Computed values

## Li3CeSb2 in P-3m1, [11-20]–[1-100] shear strain: +3.6%
WC results
largest atomic spin magnetic moment: 0.803 μB
E_strain: 3.517 meV atom⁻¹
shear stress τ: 1.444 GPa

## MnS2 in P6_3mc, FM configuration
r2SCAN+rVV10 results
largest atomic spin magnetic moment: 3.168 μB
experiment: MnS2 (Pa-3): ordered moment 5 μB (for Mn, 4.2 K)

## BaPbMnO4 in I4mm
mBJ results
largest atomic spin magnetic moment: 2.486 μB

## Ti5CrN6 in C2/m
HSEsol results
remark: not the ground state
largest atomic spin magnetic moment: 2.381 μB

## MnPb3S2Te2 in R-3m
revTPSS results
largest atomic spin magnetic moment: 4.383 μB

## Sr2IrO4 in P4/mmm, (100) in-plane biaxial strain of -1%
HLE16 results
largest atomic spin magnetic moment: 1.624 μB
experiment: unstrained Sr2IrO4 (tetragonal layered perovskite, I41/acd): ordered moment 0.208 μB (single crystal, for Ir, 4 K, single-crystal neutron diffraction)

## tolbachite (CuCl2) in C2/m
LDA results
largest atomic spin magnetic moment: 0.454 μB
experiment: ordered moment 0.5 μB (monoclinic layered, for Cu, 2 K, neutron powder diffraction)

## KAgRuCl6 in P312
HSE06 results
remark: doubtful: the run may have ended in a false, metastable or unconverged electronic or spin state
largest atomic spin magnetic moment: 1.325 μB

## NiPbF6 in R-3
EV93 results
largest atomic spin magnetic moment: 1.699 μB

## BaV3O8 in P2_1/m
HLE16 results
largest atomic spin magnetic moment: 1.306 μB

## Mn3WO6 in R-3, -1.5% strain along [11-20], no Poisson relaxation
PBEsol results
remark: not the ground state
largest atomic spin magnetic moment: 4.353 μB
E_strain: 2.089 meV atom⁻¹
uniaxial tensile stress (negative in compression): -3.346 GPa
experiment: unstrained Mn3WO6 (Ni3TeO6-type, R3): ordered moment 4.2 μB (for Mn, 5 K, neutron powder diffraction)

## BiFeO3 in P4mm, +1.2% strain applied along the [110] axis
HSE06 results
largest atomic spin magnetic moment: 4.085 μB
experiment: unstrained BiFeO3 (perovskite, R3c): ordered moment 3.7 μB (for Fe, neutron diffraction)

## FeIn2 in Fddd
HSE06 results
remark: not the ground state
largest atomic spin magnetic moment: 2.976 μB

## H4CrO2Cl2 in C2/m, FM configuration
LDA results
largest atomic spin magnetic moment: 3.663 μB

## C12H20CoN2O12 in C2/m, pressurized to 2 GPa
HSE06 results
largest atomic spin magnetic moment: 2.758 μB

## Mg2MnN3 in P-1, -3% strain applied along the [001] axis
HSE06 results
largest atomic spin magnetic moment: 1.687 μB

## β-Mn2V2O7, (001) in-plane biaxial strain of -0.8%
WC+U results
largest atomic spin magnetic moment: 4.401 μB
experiment: unstrained Mn2V2O7 (alpha, triclinic, P-1): ordered moment 5.19 μB (single crystal, for Mn, 4 K, single-crystal neutron diffraction refinement)

## NaCrS2 in P-3m1, at the lattice parameters of NaRhS2
r2SCAN+SOC results
largest atomic spin magnetic moment: 3.076 μB
maximum absolute site-resolved orbital moment m_orb: 0.017 μB
experiment: unstrained NaCrS2 (O3-type layered, rhombohedral, R-3m): ordered moment 3 μB (for Cr, quoted experimental value)

## MoSn2O6 in P4_2/mnm
r²SCAN results
largest atomic spin magnetic moment: 1.685 μB
median of the optical transition energies: 5.956 eV

## RbCr5S8 in C2/m, +1% biaxial strain in the (001) plane
AM05 results
largest atomic spin magnetic moment: 3.085 μB

## GdLuO3 in P63/mmc, on the lattice of GdScO3
r²SCAN results
largest atomic spin magnetic moment: 6.738 μB

## NaMnPO5 in P-1
r²SCAN results
largest atomic spin magnetic moment: 2.597 μB

## alpha-NiMoO4 in C2/m
SOGGA results
largest atomic spin magnetic moment: 1.533 μB
experiment: ordered moment 1.45 μB (for Ni, 1.5 K, neutron powder diffraction)

## C14H12CoN2O10 in P-1, pressurized to 8 GPa
mTASK results
largest atomic spin magnetic moment: 0.038 μB